Calculated properties

[DFT (PBE)] AlGaLa, film with its surfaces parallel to the (100) planes, thickness ≈ 13 Å, indices referred to the ordered cell, In substituted for the outermost Al: average nearest-neighbor distance ⟨dNN⟩ = 2.877 Å, thickness d from the bottommost to the topmost atom = 11.63 Å, dNN between a substituted site and the rest of the film = 2.804 Å
[DFT (r2SCAN)] W2MoReS8 in Pmm2: average DOS within approximately ±0.4 eV of the Fermi level = 0.222 states/eV per atom
[DFT (PBEsol)] Ir3Sc, film with its surfaces parallel to the (111) planes, around 9 Å in thickness: vacuum work function = 4.64 eV
[DFT (PBEsol)] rock-salt zinc monoxide in No. 225, H substitutional on O (H_O), 25% H doping: computed width of the largest electronic gap close to EF = 1.029 eV, computed ε(lowest unoccupied) − ε(highest occupied) = 0.000 eV [experimental value: undoped ZnO (P63mc): band gap 3.37 eV (powder, 10 K, photoluminescence)]